With r2SCAN+rVV10, we obtain for triclinic C6H6Cl6FeO9Ru2 in P-1, #2 a volume of 15 Å³/atom. Experimentally, it has a volume of 16.04 Å³/atom (120 K, diffraction).
With HSE06, we obtain for tetragonal CsRbCd2SbAs in P4mm, #99 a volume of 34 Å³/atom.